compound & space group & system & method & remark & result & measured \\
\hline
SrNi4O8 & R-3m & - & LDA & - & density of states within about 0.4 eV of the Fermi energy 0.690 states/eV per atom; DOS spin polarization near E$_F$ 38.18 %; largest on-site spin moment 0.887 Bohr magnetons & - \\
ScAl4N5 & Immm & - & DD-RSH-CAM & - & computed energy band gap 3.77 eV & Al0.8Sc0.2N (alloy, P63mc): band gap = 5.0 eV (film, absorption edge from spectroscopic ellipsometry) \\
TiNbMo4Ru2 & R-3m & (10-10) surface, 3.8 Å film & r2SCAN & - & mean NN distance 2.401 Å; z$_{max}$ − z$_{min}$ of the slab's atomic positions 3.823 Å; shortest interatomic contact 2.211 Å & - \\
Al$_6$Cu$_3$Ni$_2$Pt & P4mm & neutral vacant Al site (site 1 of 6), pure-element reservoirs, 48-atom supercell & r2SCAN & - & defect formation enthalpy ΔH$_f$ 1.93 eV & - \\
AsP & - & sheet & LDA & - & ionization potential 5.81 eV & - \\
CoGa$_2$Ru & Fm-3m & neutral Ru antisite on the Ga site, pure-element reservoirs, 32-atom supercell & r2SCAN & doubtful & defect formation enthalpy ΔH$_f$ 1.06 eV & - \\
Cd$_5$Mg$_2$Se$_2$Te$_5$ & Cm & neutral Se antisite on the Cd site (site 4 of 5), 42-atom supercell & M05-2X & - & computed largest gap near E$_F$ 3.581 eV; computed energy separation between the highest filled and lowest empty states 3.581 eV & - \\
LuAgSn & P63mc & (10-10) surface, 8.0 Å film & SOGGA & doubtful: it includes the strain energy of another functional's geometry & surface formation energy 1.48 J/m^2 & - \\
Al$_7$AuSr$_2$ & P4mm & - & LDA & - & density of states within about 0.4 eV of the Fermi energy 0.309 states/eV per atom & - \\
IrSiSr & P2$_1$3 & Ge dopant on a Si site, substituted fraction x = 1/8 & PET-OMAD-S (machine-learned potential) & - & substitution energy 0.39 eV & - \\
HfZrBi & Pnma & - & HSE06 & - & computed energy band gap 0.00 eV & - \\
CaNiSi2 & P63/mmc & (11-20) surface, 5.8 Å film & HSE06 & - & work function φ 3.82 eV & - \\
In2BiSbTe4 & P2/m & Se substituting for Te (next to 2 Bi, 3 In and 1 Sb), 1 in 16 & r²SCAN+D3(BJ) & - & computed energy separation between the highest filled and lowest empty states 0.000 eV & - \\
As$_4$Co$_3$La$_2$Rh & C222 & Si dopant on an As site (site 1 of 3), substituted fraction x = 1/12 & PBEsol & - & density of states within about 0.4 eV of the Fermi energy 0.628 states/eV per atom; DOS spin polarization near E$_F$ 5.22 %; total spin moment per cell 2.29 Bohr magnetons; largest on-site spin moment 0.693 Bohr magnetons & - \\
BiInS$_2$ & P2$_1$/m & - & SG4 & doubtful: it includes the strain energy of another functional's geometry & enthalpy of formation -0.39 eV atom⁻¹ & - \\
ordered Ta$_{0.4}$Nb$_{0.6}$Ru & P2/m & neutral Ta antisite on the Ru site (next to 4 Nb, 6 Ru and 4 Ta), 30-atom supercell & PBEsol & - & density of states within about 0.4 eV of the Fermi energy 0.744 states/eV per atom & - \\
NaAlSe2 & C2/m & (001) surface, 16.9 Å film & HISS & doubtful: it includes the strain energy of another functional's geometry & surface formation energy 0.48 J/m^2 & - \\
MoSi2-type PdTi$_2$ & I4/mmm & As dopant on a Pd site, substituted fraction x = 1/9 & GAM & - & density of states within about 0.4 eV of the Fermi energy 0.856 states/eV per atom & - \\
(100) ordered CdSe$_{0.4}$Te$_{0.6}$ surface & Imm2 & 6.7 Å slab & PBEsol+D3(BJ) & - & computed energy band gap 1.61 eV & bulk CdSe0.4Te0.6 (alloy): band gap = 1.32 eV (minimum of gap versus composition) \\
Ba2AgO3 & Immm & Pb substituting for Ag, 11.1% Pb & r2SCAN & - & density of states within about 0.4 eV of the Fermi energy 0.101 states/eV per atom & - \\
(001) MoV$_3$ surface & Cmcm & 8.6 Å slab & PBEsol & - & surface formation energy 2.77 J/m^2 & - \\
ScPdP & P31m & neutral P vacancy (next to 6 Pd and 3 Sc), 27-atom cell, from the pure elements & r²SCAN+D3(BJ) & - & defect formation enthalpy ΔH$_f$ 2.21 eV & - \\
Au$_4$Ge$_3$SbSr$_2$ & C222 & La dopant on a Sr site, substituted fraction x = 1/6 & PET-OMAD-S (machine-learned potential) & - & substitution energy -0.47 eV & - \\
SrPdAuSi2 & I-4m2 & Ge substituting for Si, 1 in 10 & vdW-DF2 & - & substitution energy -0.18 eV & - \\
MgTiNi2Sb2 & I-42d & Te substituting for Sb, 6.25% Te & PBEsol & - & computed largest gap near E$_F$ 0.347 eV; computed energy separation between the highest filled and lowest empty states 0.000 eV & undoped MgTiNi2Sb2 (alloy, F-43m): band gap = 0.22 eV (thermal activation of electrical conductivity) \\
Mn2FeGe & F-43m & - & r2SCAN & doubtful & minimum optical phonon frequency ω$_{min}$ at the Γ point (imaginary modes negative) 182.9 cm-1 & - \\
HfTe$_3$ & P2$_1$/m & W dopant on a Hf site, substituted fraction x = 1/8 & HSE06 & - & density of states within about 0.4 eV of the Fermi energy 0.226 states/eV per atom & - \\
(10-11) O$_3$ScY surface & R-3 & 4.5 Å slab & HSE03+SOC & - & conduction band minimum below the vacuum level 1.16 eV & - \\
Au$_4$In$_3$Pd$_2$ & - & (001)-oriented slab, film thickness ~8 Å, plane indexed on the ordered lattice, Ga replacing the outermost In atoms & WC & - & density of states within about 0.2 eV of the Fermi energy 0.315 states/eV per atom & - \\
(110) Se$_4$V$_5$ surface & I4/m & 13.0 Å slab & r2SCAN & - & mean NN distance 2.481 Å; z$_{max}$ − z$_{min}$ of the slab's atomic positions 11.11 Å; shortest interatomic contact 2.452 Å & - \\
ordered GaP$_{0.625}$As$_{0.375}$ & P1 & neutral vacant P site (site 5 of 5), pure-element reservoirs, 32-atom supercell & LDA & doubtful: it includes the strain energy of another functional's geometry & defect formation enthalpy ΔH$_f$ 3.48 eV & - \\
Nb$_3$V$_2$W$_3$ & Cmmm & - & HSE06 & - & computed energy band gap 0.00 eV & - \\